Calculated properties

Calculations on orthorhombic RuCo4Si10 (Immm) with LDA yield a density of states within about 0.4 eV of the Fermi energy of 0.427 states/eV per atom.

With TPSS, we obtain for MnFePtPd (Pmmm) (on the lattice of MnFePtNi) a density of states within about 0.2 eV of the Fermi energy of 1.005 states/eV per atom, a Fermi velocity averaged over the Fermi surface of 3.419 10⁵ m/s, an electron spin polarization in an energy window around EF of 32.45 % and a highest spin magnetic moment among all atomic sites of 2.774 μ_B.

With PET-OMat-S (machine-learned potential), we obtain for Ta2As3P (Cm) (-2% uniaxial strain along [001]) a lowest zone-centre optic mode frequency (negative when imaginary) of 106.0 cm^-1.

With PBE+D3(BJ), we obtain for γ-InSe (+2.25% strain applied along the [11-20] axis) an average volume per atom of 29.6 Å^3/atom.

With GGA-PBE, we obtain for orthorhombic PdAuSn8 (C222) a GH of 19.31 GPa and an aggregate Young's modulus Y (VRH) of 51.57 GPa.

With r²SCAN, we obtain for MgAl2CGe (P3m1) (+1.2% uniaxial strain along [0001]) an average volume per atom of 15.4 Å^3/atom.

With HSE, we obtain for orthorhombic BaSrTi2O6 (Amm2) (remark: doubtful: it includes the strain energy of another functional's geometry) a total energy with respect to the Pmm2-ordered phase of 3.144 meV per atom.

Calculations on cubic BaSrHf2O6 (Fm-3m) with LDA (remark: doubtful: the cell's symmetry or starting geometry may have kept it from a lower structure) yield a hole eff. mass (directional harmonic avg.) of 1.284 m₀.

Calculations on RuPb2TaO6 (Fm-3m) with GGA-PBE (remark: without LO-TO splitting) yield a highest phonon wavenumber at q = 0 (without LO–TO splitting) of 778 cm^-1.

Calculations on tetragonal CrMn2GaN (P4/mmm) (ordering with P4/mmm symmetry, 33% of pairs unlike) with LDA yield a formation energy from the elements of -0.46 eV atom⁻¹.

Calculations on monoclinic HfTiO4 (P21/m) with GGA-PBE yield a formation energy from the elements of -3.25 eV atom⁻¹. In experiments on HfTiO4 (orthorhombic alpha-PbO2 type, disordered, Pbcn), the formation enthalpy is -2034 kJ/mol (powder, 298 K, oxide-melt solution calorimetry with tabulated oxide enthalpies).

Calculations on half-Heusler YNiSb with GGA-PBEsol yield an average volume per atom of 20.6 Å^3/atom. Measurements on it find a volume of 20.96 Å³/atom (diffraction).